Calculated properties

When Ge2S3 [No. 12] is calculated with DFT (LDA) (remark: without LO-TO splitting), the top zone-centre optical mode is 353 cm⁻¹.
We ran SevenNet-l3i5 (machine-learned potential) on LaPtZn [No. 194] (remark: doubtful: it relaxed to a cell whose proportions differ from the given one's by over 8%; without LO-TO splitting) and found that its top zone-centre optical mode is 171 cm⁻¹.
When Sc5Ni3 [No. 123] is calculated with DFT-PBEsol (remark: without LO-TO splitting), the top zone-centre optical mode is 259 cm⁻¹.
When ordered Sn0.5Si0.5O2 [No. 65] (+1.5% shear deformation between [001] and [010]) is calculated with DFT-PBEsol (remark: without LO-TO splitting), the top zone-centre optical mode is 826 cm⁻¹.
We ran PET-MAD-S 1.6 (machine-learned potential) on B19 MoRh [Pmma] (remark: without LO-TO splitting) and found that its top zone-centre optical mode is 218 cm⁻¹.
When rutile IrO2 is calculated with DFT-PBEsol (remark: without LO-TO splitting), the top zone-centre optical mode is 750 cm⁻¹. Experiment gives it a highest zone-centre phonon of 752 cm⁻¹ (rutile, Raman scattering).
We ran DFT (r2SCAN) on BaZrN2 [No. 129] (at 12 GPa) (remark: without LO-TO splitting) and found that its top zone-centre optical mode is 767 cm⁻¹.
When Be3MgSeTe3 [No. 160] is calculated with DFT-PBEsol (remark: without LO-TO splitting), the top zone-centre optical mode is 535 cm⁻¹.
We ran DFT-PBEsol on HfPtNiGa [No. 187] (remark: without LO-TO splitting) and found that its top zone-centre optical mode is 242 cm⁻¹.
We ran BEEF-vdW on WRh2Cu [No. 139] (remark: without LO-TO splitting) and found that its top zone-centre optical mode is 224 cm⁻¹.
We ran PET-OMat-S (machine-learned potential) on RhCu2 [No. 12] (remark: without LO-TO splitting) and found that its top zone-centre optical mode is 250 cm⁻¹.
When K2NiF4-type Sr2TiO4 ((110) biaxial strain, ε_∥ = +1.5%, ε_⊥ = 0) is calculated with DFT (r2SCAN) (remark: without LO-TO splitting), the top zone-centre optical mode is 537 cm⁻¹. In the lab, unstrained Sr2TiO4 (I4/mmm) shows a highest zone-centre phonon of 578 cm⁻¹ (powder, Raman).
When MgSn2Bi2 [Cmc21] is calculated with DFT-PBEsol (remark: without LO-TO splitting), the top zone-centre optical mode is 175 cm⁻¹.
When HfFeIrIn [No. 216] ((110) biaxial strain, ε = -2.4%) is calculated with DFT (r2SCAN) (remark: without LO-TO splitting), the top zone-centre optical mode is 246 cm⁻¹.
We ran PET-OMat-S (machine-learned potential) on ZrNi2In [No. 225] (constrained to the TiNi2In lattice) (remark: without LO-TO splitting) and found that its top zone-centre optical mode is 234 cm⁻¹.
We ran rigid-ion Morse (force field) on GdScO3 [No. 62] (-1% uniaxial deformation along [001]) (remark: without LO-TO splitting) and found that its top zone-centre optical mode is 736 cm⁻¹. When unstrained GdScO3 (Pnma) is measured, the highest zone-centre phonon is 669 cm⁻¹ (single crystal, polarized Raman scattering at room temperature).